crystal & space group & case & lab value & method & remark & result \\
\hline
Zr$_{2}$AuZn & P4mm & - & - & HSE06 & - & electronic DOS in a window of about ±0.2 eV centered on the Fermi energy 0.250 states/eV per atom; Fermi-surface average of v$_{F}$ 6.538 10⁵ m/s \\
ScZrCu$_{6}$ & P4/mmm & - & - & vdW-DF3-opt1 & doubtful: it includes the strain energy of another functional's geometry & formation enthalpy 0.0 eV atom⁻¹ \\
CsAcSeTe & R3m & - & - & BEEF-vdW & - & lowest q = 0 optical phonon frequency ν$_{opt}$ (minus sign if imaginary) 44.74 cm^-1 \\
Pt2Cu2AsPS4 & Cm & at 4 GPa & - & PBEsol & - & V/N 16 A^3/atom \\
Nb$_{2}$Co$_{2}$NiAl & P2/m & - & - & SG4 & - & electronic DOS in a window of about ±0.4 eV centered on the Fermi energy 0.875 states/eV per atom \\
ScIr$_{2}$Ga & Fm$\bar{3}$m & -1% biaxial strain parallel to (110) & - & PBEsol & - & electronic DOS in a window of about ±0.2 eV centered on the Fermi energy 0.101 states/eV per atom; strain energy E$_{s}$ 3.715 meV atom⁻¹; mean in-plane stress (negative in compression) -4.128 GPa \\
Y$_{2}$H$_{2}$ClI$_{3}$ & P3m1 & - & - & rVV10 & - & calculated minimum direct band gap 3.047 eV \\
RbMg4P2As & P4/mmm & - & - & r²SCAN & - & V/N 25 A^3/atom \\
CsO$_{4}$Br & I4$_{1}$/amd & - & volume 20.42 Å³/atom (diffraction) & r²SCAN+D3(BJ) & - & V/N 20 A^3/atom \\
Cs$_{2}$La$_{2}$ZnCdTe$_{6}$ & Amm2 & - & - & PBEsol & - & lowest q = 0 optical phonon frequency ν$_{opt}$ (minus sign if imaginary) 18.06 cm^-1; direction-averaged optical dielectric constant 6.592; n$_{∞}$ (orientational average) 2.567 \\
LaMnCoGe$_{2}$ & I$\bar{4}$m2 & - & - & PBEsol & - & electronic DOS in a window of about ±0.4 eV centered on the Fermi energy 0.877 states/eV per atom; spin polarisation in the vicinity of the Fermi level -17.04 %; ω$_{max}$(Γ) of the simulation cell 293.2 cm^-1; maximum site-projected spin moment 2.324 Bohr magnetons; alloy formation enthalpy from the I4/mmm parent compounds LaMn$_{2}$Ge$_{2}$ and LaCo$_{2}$Ge$_{2}$ 13.55 meV atom⁻¹ \\
VRu$_{2}$ & Immm & - & - & MACE-MPA-0 (machine-learned potential) & without LO-TO splitting & highest optical phonon frequency at Γ 184 cm^-1 \\
Ca5Se4Te & Immm & - & - & r²SCAN & - & V/N 27 A^3/atom \\
Ga2AlP2N & Imm2 & - & - & BEEF-vdW & - & CBM effective mass 0.16 m_0 \\
wurtzite CdS & P6$_{3}$mc & uniaxial strain ε = -1% along [1$\bar{1}$00] & unstrained CdS (P63mc): band gap 2.53 eV (298 K) & PBEsol0 & - & calculated E$_{gap}$ 2.4 eV \\
KTlS & P2$_{1}$/m & - & - & revPBE0 & - & Debye temperature from elastic constants 137.5 K \\